First-principles data

When Tl₂RuCl₂Br₄(110) surface [C2/m] (22.6 Å film) is calculated with r²SCAN, the net spin moment is 0.22 μB/atom.
We ran r2SCAN-L on RhAg₂F₈ [C2/m] and found that its net spin moment is 0.19 μB/atom.
When a 2D slab of VOBr₂ [Immm] (2 layers) is calculated with TM, the net spin moment is 0.25 μB/atom.
We ran GGA-PBEsol on Ca₇ZnRu₂O₁₂ [R32] and found that its net spin moment is 0.18 μB/atom.
When FePd₂Au(110) surface [P4/mmm] (7.8 Å film) is calculated with BLYP, the net spin moment is 0.93 μB/atom.
When the (100) surface of Co2PtPd [P4/nmm] (5.3 Å film) is calculated with r²SCAN, the net spin moment is 1.22 μB/atom.
We ran GGA-PBEsol on Ti₄FeZn(110) surface [P4/mmm] (4.2 Å film) and found that its net spin moment is 0.25 μB/atom.
When the (100) surface of Co2Pt5Ni3 [C2/m] (4.1 Å film) is calculated with GGA-PBEsol, the net spin moment is 0.87 μB/atom.
When CoPt₂Pd [P4/mmm] is calculated with BEEF-vdW, the net spin moment is 0.74 μB/atom.
When MnCoZn₂(100) surface [I4/mmm] (3.6 Å film) is calculated with r²SCAN, the net spin moment is 1.50 μB/atom.
When BaLaFeO₄(100) surface [I4mm] (9.4 Å film) is calculated with HISS, the net spin moment is 0.71 μB/atom.
We ran HSE06 on FePt₂(001) surface [I4/mmm] (17.0 Å film) and found that its net spin moment is 1.34 μB/atom.
Experimentally, NiFe (alloy, Fm-3m) has a saturation moment per atom of 1.64 μB (magnetic induction). We ran mBEEF on L10 NiFe [P4/mmm] and found that its net spin moment is 1.73 μB/atom.
When Fe₂AgAl₃ [P4/mmm] is calculated with HSE06, the net spin moment is 0.18 μB/atom.
We ran GGA-PBEsol on MnFe₃Ni(112̄0) surface [R3m] (6.1 Å film) (remark: doubtful) and found that its net spin moment is 1.53 μB/atom.
We ran HSE06 on GdFe2B2 [I4/mmm] and found that its net spin moment is 1.91 μB/atom.
When TaCo₅(100) surface [Cmmm] (3.6 Å film) is calculated with r²SCAN, the net spin moment is 1.27 μB/atom.
We ran GGA-PBEsol on Sc₄FeCo₃(100) surface [I4/mmm] (10.8 Å film) and found that its net spin moment is 0.16 μB/atom.
When Fe₃B₂ [P4/mbm] is calculated with GGA-PBEsol, the net spin moment is 1.02 μB/atom.
When CoPtCu [P4mm] is calculated with r2SCAN+rVV10, the net spin moment is 0.70 μB/atom.
When BaSrTiRuO₆ [F4̄3m] is calculated with r2SCAN+D3(BJ)-ATM, the net spin moment is 0.20 μB/atom.
When B2 GdCu is calculated with PBEsol+SOC, the net spin moment is 3.56 μB/atom.
When Co2Pd2PtMn4 [C2/m] is calculated with r²SCAN, the net spin moment is 2.14 μB/atom.
When Gd₂ZrO₅(001) surface [Cmcm] (10.9 Å film) is calculated with GGA-PBEsol, the net spin moment is 1.75 μB/atom.